DFT results

TiPtAuLi (space group I-4m2)
functional: PET-MAD-S 1.6 (machine-learned potential)
remark: without LO-TO splitting
top optical phonon: 379 cm-1

rock-salt SrO (space group Fm-3m), +0.8% (001) biaxial strain
functional: r2SCAN+D3(BJ)-ATM
volume: 17.2 Å³/atom
measured: unstrained SrO (Fm-3m): volume = 17.19 Å³/atom (298 K, diffraction)

Na2CdZn3AlGaO8 (space group P1)
functional: DFT-PBEsol
remark: without LO-TO splitting
top optical phonon: 712 cm-1

CaGeP2O8 (space group C2/m)
functional: HSE06+BSE
binding energy of the lowest direct exciton: 1.045 eV
refractive index at 589 nm with excitons: 1.739

1T-SiTe2 (space group P-3m1), -1% uniaxial strain along [11-20]
functional: optB88-vdW
volume: 29.3 Å³/atom

Mo3AsP2 (space group R32)
functional: LAK
remark: doubtful: it includes the strain energy of another functional's geometry
energy of formation: -0.47 eV/atom

Cs2Ca2AsSb (space group P4mm)
functional: vdW-DF2
volume: 42.7 Å³/atom

inverse Heusler Fe2NiGa
functional: PET-OMat-S (machine-learned potential)
energy of formation: -0.17 eV/atom

AgCuTl2S4 (space group I-42m), +2.4% biaxial strain in the (001) plane
functional: DFT-HSE06
energy relative to the unstrained cell: 5.032 meV/atom
mean in-plane stress, positive in tension: 1.418 GPa

Al4NP2Bi (space group Pmm2)
functional: PET-OMAD-S (machine-learned potential)
remark: without LO-TO splitting
top optical phonon: 484 cm-1

BaAcGaO4 (space group I4mm)
functional: DFT-r2SCAN
volume: 14.7 Å³/atom

Zr6CO2 (space group P-31m)
functional: DFT-r2SCAN
density of states within about 0.2 eV of the Fermi level: 0.776 states/eV per atom